DFT results

Mn2AlC2 (No. 65), same cell size and shape as Mn2AlB2 by r²SCAN -> magnetization M 0.7 μB per atom
PbFe2O4 (Cc) by DFT-LDA -> magnetization M 0.0 μB per atom
VSeTe (P-6m2), on the lattice of MoSeTe by GGA-PBEsol -> magnetization M 0.3 μB per atom
Mn6AlGaC2 (No. 225), collinear AFM, moments changing sign from one (111) plane to the next by r²SCAN -> magnetization M 0.0 μB per atom
PVO4 (No. 65), +1.2% biaxial strain parallel to (001) by r²SCAN -> magnetization M 0.0 μB per atom
Mn2Fe3CoNi4 (No. 99) by r²SCAN -> magnetization M 2.0 μB per atom
CoFeCr4S8 (No. 216) by GGA-PBEsol (remark: not the ground state; doubtful) -> magnetization M 0.8 μB per atom
Hf6Fe16Si7 (Fm-3m) by GGA-PBE -> magnetization M 0.2 μB per atom
Sr2TiMnO6 (No. 225), +1.2% biaxial strain parallel to (001) by DFT-LDA -> magnetization M 0.3 μB per atom
MnGeO3 (R3c) by r²SCAN -> magnetization M 0.0 μB per atom
SnNiPF (P4/mmm), at 4 GPa by LDA (VWN) -> magnetization M 0.2 μB per atom
HgV2P4O14 (P-1), -3% biaxial strain in the (010) plane by GGA-PBE -> magnetization M 0.1 μB per atom
W4MnFeB4 (No. 83) by r²SCAN -> magnetization M 0.4 μB per atom
MnHfO3 (No. 161), +0.75% biaxial strain parallel to (0001) by GGA-PBE -> magnetization M 0.0 μB per atom
La2CoNi7Zn2 (No. 187), +1% biaxial strain parallel to (0001) by r²SCAN -> magnetization M 0.2 μB per atom
LaMnGa2 (No. 123) by r²SCAN -> magnetization M 0.9 μB per atom
PrRh3C2 (No. 191) by DFT-LDA -> magnetization M 0.3 μB per atom
bcc Fe (Im-3m) by r²SCAN -> magnetization M 2.6 μB per atom; vs expt.: saturation moment per atom 2.2 μB (bulk)
La2RuAlO6 (No. 123) by revPBE (remark: doubtful) -> magnetization M 0.1 μB per atom
L12 Pt3Mn (No. 221) by DFT-LDA -> magnetization M 1.0 μB per atom; vs expt.: saturation moment per atom 1.01 μB
CrTaN2 (No. 123), same cell size and shape as TiTaN2 by GGA-PBE -> magnetization M 0.6 μB per atom
Ca2V2O5 (No. 55) by GGA-PBE (remark: not the ground state) -> magnetization M 0.4 μB per atom
MnFe2Ni9 (No. 164) by GGA-PBE -> magnetization M 1.2 μB per atom
FeNbS4 (P-6m2) by rVV10 -> magnetization M 0.3 μB per atom
MnZnO2 (P-6m2) by GGA-PBEsol (remark: not the ground state) -> magnetization M 1.2 μB per atom
FeCoNi (No. 107), +2% biaxial strain parallel to (100) by r²SCAN -> magnetization M 1.8 μB per atom; vs expt.: unstrained Fe0.333Co0.333Ni0.333 (alloy, Fm-3m): saturation moment per atom 1.702 μB (5 K, SQUID magnetometry)
CrVO4 (No. 31) by r²SCAN -> magnetization M 0.5 μB per atom
CrMnV2O8 (No. 12), +1% biaxial strain parallel to (001) by SCAN -> magnetization M 0.6 μB per atom
CdMnTe2 (Cmmm), -1% biaxial strain in the (100) plane by GGA-PBE -> magnetization M 0.0 μB per atom
Ti2NbVO8 (No. 35), P = 12 GPa by RPBE -> magnetization M 0.2 μB per atom
α-Sr2CrO4 by revPBE -> magnetization M 0.3 μB per atom
CoRu2Cu (No. 187) by r²SCAN -> magnetization M 0.4 μB per atom